According to SCAN, the (11-20) surface plane of Sn2GeSeTe2 (#156) (thickness t = 6.4 Å) has a theoretical band gap of 0.4 eV. According to DFT-PBEsol, Al2TaNbO8 (#8) has an atomic volume of 12 Å^3/atom. According to DFT-PBEsol, the (010) surface plane of WMo (#74) (thickness t = 4.4 Å) has a surface energy σ of 3.2 J m⁻². According to DFT-PBEsol, the (100) surface plane of monoclinic InGaO3 (#12) (thickness t = 19.1 Å) has an average nearest-neighbor distance of 1.907 Å, a film thickness t from the outermost nuclear positions of 17.02 Å and a shortest interatomic distance of 1.822 Å. According to MACE-MPA-0 (machine-learned potential), Fe4Ni3 (C2/m) has a bulk modulus B of 186 GPa. At the DFT-PBE level, Cs3V2CrF12 (#38) shows a theoretical band gap of 0.0 eV. According to PET-OMAD-S (machine-learned potential), Ga2NAs (#160) has an enthalpy of formation of -0.1 eV/atom. At the DFT-PBE level, InGaNAs (#160) shows a density of states within about 0.2 eV of the Fermi energy of 0.299 states/eV per atom. At the DFT (r2SCAN) level, LuFe2 (#227) shows a density of states within about 0.4 eV of the Fermi energy of 0.727 states/eV per atom, a degree of spin polarisation around E_F of -35.40 % and a maximum spin magnetic moment on a single atom of 2.311 μ_B. In the lab, it shows an ordered moment of 1.67 μB (for Fe, polarized neutron scattering). According to DFT-PBEsol, sulfur on the nitrogen site (site 2 of 4) in GeSi2N4 (#11) (substituted fraction x = 1/16) has a cell parameter a of 7.935 Å, a lattice parameter b of 3.031 Å, a lattice parameter c of 7.803 Å, a mean dopant-site bond length (CN = 3) of 2.200 Å and a change in cell volume per atom of 4.682 %. At the DFT-PBEsol level, antimony on the silicon site (4-fold site) in ZrNiGeSi (#6) (doped with 12.5% antimony) shows a density of states within about 0.4 eV of the Fermi energy of 0.528 states/eV per atom. According to SCAN, PtPdNi2Si2Ge2 (#6) has a density of states within about 0.4 eV of the Fermi energy of 0.250 states/eV per atom. According to DFT (r2SCAN), the neutral oxygen vacancy (next to 1 Al and 2 Sc) in ScAl3O6 (#8) (30-atom supercell) has an average outward movement of the atoms coordinating the defect site of -0.113 Å and a maximum host-atom displacement Δr_max of 0.173 Å. According to DFT-PBEsol, Ir substituting for Co in CoNiSi2 (Pmmm) (under -3.6% of biaxial strain in the (100) plane, 1 in 8) has a cell parameter a of 2.673 Å, a lattice parameter b of 3.043 Å, a lattice parameter c of 5.345 Å, a mean dopant-site bond length (CN = 14) of 2.603 Å and a change in cell volume per atom of 2.499 %. According to DFT-PBE, delta-AuSn has a cell parameter a of 4.414 Å, a lattice parameter c of 5.660 Å, a ρ_calc of 10.98 g/cm³, an average nearest-neighbor distance of 2.872 Å and a shortest interatomic distance of 2.830 Å. Experiment gives it a = 4.328 Å (NiAs type) and a density of 11.74 g/cm³ (δ, NiAs type). According to TPSS, the (11-20) surface plane of Mg3ZnO4 (#156) (thickness t = 6.4 Å) has a CBM depth below vacuum of 2.7 eV. At the DFT (r2SCAN) level, the (111) surface plane of cubic lithium sulphide (thickness t = 6.6 Å) shows a surface energy σ of 0.4 J m⁻². At the HSE06@PBE level, a 2D slab of Bi2Sb2SeTe5 (#12) (2L) shows an IP of 4.9 eV. According to DFT (r2SCAN), bismuth on the niobium site in a sheet of niobium diselenide (doped with 25% bismuth) (remark: doubtful) has a density of states within about 0.4 eV of the Fermi energy of 0.424 states/eV per atom. At the r2SCAN+rVV10 level, aluminum on the nickel site (site 3 of 3) in nickel orthotellurate (#146) (substituted fraction x = 1/12) (remark: doubtful: the moment doesn't fit the electron count, so bands are partly filled on this k-mesh) shows a total spin magnetic moment of the cell of 5.519 μ_B and a maximum spin magnetic moment on a single atom of 1.632 μ_B. At the Stillinger-Weber (force field) level, Cd3ZnTe3Se (#38) shows a Voigt–Reuss–Hill shear modulus of 22.22 GPa, an E_VRH of 57.63 GPa, a maximum phonon frequency at Γ (simulation cell) of 262.4 1/cm, an enthalpy of mixing ΔH_mix from the Amm2 end members Cd3ZnTe4 and Cd3ZnSe4 of -5.641 meV per atom, a Poisson's ratio from the Hill-averaged bulk and shear moduli of 0.297 and a longitudinal sound velocity v_l (polycrystalline) of 3.639 km s⁻¹. According to PBE+D3, the (11-20) surface plane of AgAuIn2O4 (#187) (thickness t = 4.9 Å) has a CBM depth below vacuum of 4.5 eV. At the BLYP level, KMgBi (#129) shows an atomic volume of 36 Å^3/atom. According to PBE+U, the (110) surface plane of zinc-blende cuprous chloride (#216) (thickness t = 7.5 Å) (remark: doubtful: it includes the strain energy of another functional's geometry) has a surface energy σ of 0.1 J m⁻².